When Sn4HgSeTe4 (I4mm, no. 107) is calculated with optB88-vdW, the mean density of states in a window of roughly ±0.2 eV centred on EF is 0.347 states/eV per atom. We ran HSE06 on Zn2CdMg2S5 (I-4m2, no. 119) and found that its computed VBM–CBM gap is 3.39 eV. When In2Sr2PAs (P-6m2, no. 187) (cell parameters taken from Sr2Au2PAs) is calculated with HSE06, the computed VBM–CBM gap is 0.00 eV. When Ag5Ni2 (C2/m, no. 12) is calculated with HSE06, the formation energy from the elements is 0.24 eV atom⁻¹. When InY2AlN4 (I-4) is calculated with HSE06, the computed VBM–CBM gap is 3.01 eV. When AlInCu2SSe3 (P1, no. 1) is calculated with PBEsol, the polycrystalline transverse sound velocity is 2.284 km/s and the Debye temperature from elastic constants is 273.3 K. We ran PET-OMat-S (machine-learned potential) on niobium monoxide (Pm-3m, no. 221) (uniaxial [111] strain of +0.5%) and found that its strain energy Es is 0.275 meV per atom and its uniaxial stress (tension positive) is 1.322 GPa. When VZrAs (I4/mmm, no. 139) is calculated with HSE06, the computed VBM–CBM gap is 0.00 eV. We ran HSE12s on Sr4GeS5 (I4, no. 79) (remark: without LO-TO splitting) and found that its ω_max(Γ) is 285 cm^-1. We ran HSE06 on ZnCu5Se (P4/mmm, no. 123) and found that its formation energy from the elements is -0.06 eV atom⁻¹. We ran PBEsol on InAgAuCu (P42/mmc, no. 131) and found that its compression modulus is 125 GPa. We ran r2SCAN+D3(BJ) on CdGePBi (I212121, no. 24) and found that its formation energy from the elements is 0.07 eV atom⁻¹. When W8NbMo (P-1) (-4.5% biaxial strain in the (001) plane, other dimensions held) is calculated with PET-OMAD-S (machine-learned potential), the strain energy Es is 140.7 meV per atom and the average in-plane normal stress (+ tensile, − compressive) is -35.45 GPa. When AlZnPd4Zr2 (P-3m1, no. 164) is calculated with PBEsol, the lowest zone-centre optic mode frequency (negative when imaginary) is 75.56 cm^-1, the basal-plane resistivity due to electron-phonon scattering at 300 K is 23.94 μΩ-cm, the phonon-limited resistivity along the c axis at 300 K is 28.36 μΩ-cm, the EPC constant λ is 0.449 and the electron MFP at 300 K is 5.019 nm. When TaPbP (P4/nmm) is calculated with rev-vdW-DF2, the atomic volume is 20.5 Å³ per atom. When SbTe3 (P4/mmm, no. 123) is calculated with LDA (remark: without LO-TO splitting), the ω_max(Γ) is 160 cm^-1. We ran PBEsol on ordered In0.2Al0.8P (R3m, no. 160) and found that its lowest zone-centre optic mode frequency (negative when imaginary) is 51.11 cm^-1. When Zn2La3Ge (P4/mmm, no. 123) is calculated with PBEsol, the mean density of states in a window of roughly ±0.2 eV centred on EF is 0.954 states/eV per atom, the direction-averaged Drude plasma frequency is 3.888 eV, the ab-plane unscreened plasma frequency is 4.102 eV, the ħω_p,c is 3.418 eV, the direction-averaged resistivity scaling figure of merit (ρ0λ) is 13.87 10⁻¹⁶ Ω m² and the ρ0λ within the basal plane is 12.32 10⁻¹⁶ Ω m². When CsTlO2 (R-3m) is calculated with r2SCAN+D3(BJ)-ATM, the effective mass of electrons is 0.32 m_0. We ran HSE06 on Rh2CuGe (P4/mmm) and found that its formation energy from the elements is -0.46 eV atom⁻¹. When α-PtTi ((001)-plane biaxial strain: -2%) is calculated with SCAN+rVV10, the mean density of states in a window of roughly ±0.2 eV centred on EF is 0.756 states/eV per atom, the average electron speed at the Fermi level is 4.052 10⁵ m/s, the strain energy Es is 17.58 meV per atom and the average in-plane normal stress (+ tensile, − compressive) is -10.15 GPa. We ran LDA on SnMgPAs (Cc, no. 9) and found that its atomic volume is 25.6 Å³ per atom. When In3CoBa (Pm-3m, no. 221) is calculated with SevenNet-0 (machine-learned potential), the atomic volume is 26.4 Å³ per atom. When Tl2Mg6N (Fm-3m, no. 225) is calculated with PET-OMAD-S (machine-learned potential), the compression modulus is 50 GPa. We ran HSE06 on LiTl4Br3I2 (C2/m) and found that its computed smallest direct gap is 3.339 eV, its directional harmonic mean hole mass ⟨1/mh*⟩⁻¹ is 0.737 m_0, its arithmetic mean of the Voigt and Reuss shear moduli is 5.31 GPa, its Young's modulus (Voigt–Reuss–Hill average) is 13.48 GPa, its Poisson's ratio (Hill) is 0.269 and its polycrystalline longitudinal elastic wave velocity vl is 1.732 km/s. We ran MS2 on Hf2P2TeSe (Imm2, no. 44) (remark: doubtful: it includes the strain energy of another functional's geometry) and found that its formation energy from the elements is -1.01 eV atom⁻¹. When Ga5InCa4Si2 (Imm2, no. 44) is calculated with optB86b-vdW, the mean density of states in a window of roughly ±0.4 eV centred on EF is 0.379 states/eV per atom. Experimentally, NiGe (Pnma) has a volume of 13.40 Å³/atom (diffraction). When nickel germanide (I41/amd, no. 141) is calculated with HISS, the atomic volume is 12.4 Å³ per atom. We ran rVV10 on Ti3TeSe5 (P31m) and found that its formation energy from the elements is -1.01 eV atom⁻¹. When RhPtNiAl3 (P3m1) is calculated with r2SCAN, the formation energy from the elements is -0.92 eV atom⁻¹. When InBa3N3 (P63/m, no. 176) (cell parameters taken from Ba3GaN3) is calculated with LDA, the computed VBM–CBM gap is 0.35 eV. We ran PET-OMAD-S (machine-learned potential) on ordered Ba0.5Ca0.5As (P-6m2, no. 187) and found that its formation energy from the elements is -1.07 eV atom⁻¹.